When Pb3NBi (P63/mmc) is calculated with PET-OMAD-S (machine-learned potential), the bulk modulus B_0 is 45 GPa.

When PdCu4Au2 (P-4m2) is calculated with PET-MAD-S 1.6 (machine-learned potential), the bulk modulus B_0 is 128 GPa.

We ran EAM (force field) on monoclinic AuCuNi6 (P2/c) (2 + 2 superlattice) and found that its bulk modulus B_0 is 157 GPa.

We ran PET-OMat-S (machine-learned potential) on marcasite-type ruthenium dinitride and found that its bulk modulus B_0 is 272 GPa. Experimentally, it has a bulk modulus of 330 GPa (equation of state).

When rhombohedral Sc2GeS (R-3m) is calculated with PET-MAD-S 1.6 (machine-learned potential), the bulk modulus B_0 is 80 GPa.

We ran PET-OMAD-S (machine-learned potential) on trigonal SnInAu2Ag4 (P3m1) (1 + 1 superlattice) and found that its bulk modulus B_0 is 97 GPa.

We ran PET-OMAD-S (machine-learned potential) on tetragonal Bi2SnAl2 (I4/mmm) and found that its bulk modulus B_0 is 55 GPa.

We ran PET-OMat-S (machine-learned potential) on monoclinic Au4Pd4PtBa3 (C2/m) (1 + 1 superlattice) and found that its bulk modulus B_0 is 82 GPa.

When orthorhombic tantalum disilicide (TaSi2) (Fddd) is calculated with PET-OMat-S (machine-learned potential), the bulk modulus B_0 is 179 GPa. In the lab, TaSi2 (P6422) shows a bulk modulus of 192.5 GPa (295 K, resonant ultrasound spectroscopy).

We ran PET-OMat-S (machine-learned potential) on trigonal Cd2Ag2ScLaP4 (P3m1) (1 + 1 superlattice) and found that its bulk modulus B_0 is 75 GPa.

When tetragonal ordered PbSe0.5S0.5 (P4/mmm) (3 + 3 superlattice) is calculated with PET-MAD-S 1.6 (machine-learned potential), the bulk modulus B_0 is 52 GPa.

We ran PET-OMat-S (machine-learned potential) on tetragonal GaLiCo4Ge2 (P4/nmm) (2 + 2 superlattice) and found that its bulk modulus B_0 is 156 GPa.

When Si2Ge2N4SO (Cm) (1 + 1 superlattice) is calculated with SevenNet-l3i5 (machine-learned potential), the bulk modulus B_0 is 94 GPa.

When orthorhombic CoTeS (Pmn21) is calculated with MACE-MPA-0 (machine-learned potential), the bulk modulus B_0 is 98 GPa.

When rhombohedral ordered Zn0.5Cd0.5Se (R3m) (2 + 2 superlattice) is calculated with Stillinger-Weber (force field), the bulk modulus B_0 is 60 GPa.

We ran DFT (LDA) on CdI2-type hafnium ditelluride and found that its bulk modulus B_0 is 40 GPa.

We ran PET-MAD-S 1.6+D3(BJ) (machine-learned potential) on Zn2Cd2SSeTe2 (P-4) (2 + 2 superlattice) and found that its bulk modulus B_0 is 52 GPa.

We ran DFT-r2SCAN on orthorhombic NiCuO2 (Pmmm) (1 + 1 superlattice) and found that its bulk modulus B_0 is 184 GPa.

When monoclinic MoCa2SeO8 (P2/c) (2 + 2 superlattice) is calculated with PET-OMat-S+D3(BJ) (machine-learned potential), the bulk modulus B_0 is 82 GPa.

When MgZnS2 (P3m1) (3 + 3 superlattice) is calculated with DFT-HSE06, the bulk modulus B_0 is 66 GPa.

When TaNbMo6 (P4/mmm) (1 + 1 superlattice) is calculated with MACE-MPA-0 (machine-learned potential), the bulk modulus B_0 is 291 GPa.

When orthorhombic CuMoNbTi (Pmmm) (1 + 1 superlattice) is calculated with PET-OMat-S (machine-learned potential), the bulk modulus B_0 is 160 GPa.

We ran DFT-r2SCAN on tetragonal Pt4IrCoMn2 (P4/mmm) (1 + 1 superlattice) (remark: doubtful: the cell isn't fully relaxed) and found that its bulk modulus B_0 is 195 GPa.

When monoclinic InCuSeS (Pm) (2 + 2 superlattice) is calculated with BEEF-vdW, the bulk modulus B_0 is 54 GPa.

When monoclinic Ru4HgCdP2 (C2/m) (2 + 2 superlattice) is calculated with PET-OMat-S (machine-learned potential), the bulk modulus B_0 is 138 GPa.

When trigonal Au2KFrTe2 (P-3m1) is calculated with DFT-PBEsol, the bulk modulus B_0 is 32 GPa.

When SrCaGe2O6 (Pmma) (2 + 2 superlattice) is calculated with HISS, the bulk modulus B_0 is 220 GPa.

When cubic NbRuBa2O6 (Fm-3m) is calculated with SevenNet-l3i5 (machine-learned potential), the bulk modulus B_0 is 166 GPa.

We ran DFT-HSE06 on Ta2Ti2WRu3 (P4mm) (2 + 2 superlattice) and found that its bulk modulus B_0 is 248 GPa.

When cubic ZnCo4Hf (F-43m) is calculated with DFT-r2SCAN (remark: doubtful), the bulk modulus B_0 is 173 GPa.